According to GGA-PBE, V₃Nb [Fm3̄m] has a volume of 14.7 Å³/atom.
At the SevenNet-0 (machine-learned potential) level, beta-HgS [F-43m] shows a volume of 27.1 Å³/atom. Experiment gives HgS (F-43m) a volume of 25.05 Å³/atom (diffraction).
At the LDA level, GaB3Sb4 [P-43m] shows a volume of 19.8 Å³/atom.
According to r²SCAN, titanium orthosilicate [Pmc2₁] has a volume of 18.1 Å³/atom.
According to GGA-PBE, Tb3Al [Pm-3m] has a volume of 26.6 Å³/atom.
At the SevenNet-0 (machine-learned potential) level, Pd₃CoSi₈ [Pmmm] shows a volume of 15.5 Å³/atom.
According to MACE-MPA-0 (machine-learned potential), hafnium titanate [I4₁/amd] has a volume of 10.2 Å³/atom.
According to PBE+D3, cadmium metastannate [C2/m] has a volume of 13.8 Å³/atom.
At the GGA-PBE level, Hf₂ZnMgO₆ [R3] shows a volume of 11.7 Å³/atom.
At the GGA-PBEsol level, LiZnPTe4 [I-4] shows a volume of 30.1 Å³/atom.
According to SCAN, Sn₂Mg₃SiN₆ [P31m] has a volume of 12.7 Å³/atom.
At the PET-OMat-S (machine-learned potential) level, Ag₂ClBr [R3̄m] shows a volume of 23.4 Å³/atom.